Calculated properties

crystal; space group; measured; method; atomic volume [Å³ per atom]
C15 Laves phase V2Ta; -; volume 15.29 Å³/atom (diffraction); SCAN; 14.7
cubic Laves phase Co2Nb; -; volume 12.95 Å³/atom (diffraction); r2SCAN+D4; 12.9
Nd3Ni13B2; P6/mmm; volume 13.14 Å³/atom (diffraction); revPBE; 13.7
monoclinic AlCaSiN3; Cc, monoclinic; -; MS2; 11.7
2-MnP4; -; volume 14.61 Å³/atom (diffraction); PBE; 14.7
hexagonal TiBaSi3O9; P-6c2, hexagonal; volume 13.31 Å³/atom (diffraction); SCAN; 13.3
CdCl2-type CoCl2; -; volume 21.09 Å³/atom (diffraction); optB86b-vdW; 20.0
cubic Eu3S4; I-43d, cubic; volume 22.14 Å³/atom (diffraction); PBE; 22.5
tetragonal SnGa4Ba4Se12; P-42_1c, tetragonal; volume 28.69 Å³/atom (153 K, diffraction); PBE0; 29.6
trippkeite (CuAs2O4); -; volume 14.65 Å³/atom (diffraction); rVV10; 15.4
A15 Mo3Ga; Pm-3n; volume 15.05 Å³/atom (35 K, diffraction); LAK; 15.7
rhombohedral Cr2S3O12; R-3, rhombohedral; volume 12.30 Å³/atom (diffraction); revPBE; 13.3
rhombohedral LiNO3; R-3c, rhombohedral; -; PBE+D3; 9.7
Sn2P2Se6; P21/c; volume 25.25 Å³/atom (diffraction); r2SCAN+rVV10; 25.8
delta-PbCsI3; Pnma, orthorhombic; volume 44.51 Å³/atom (295 K, diffraction); revTPSS; 46.9
β-AlK3F6; I4/m, tetragonal; -; r2SCAN-L; 15.0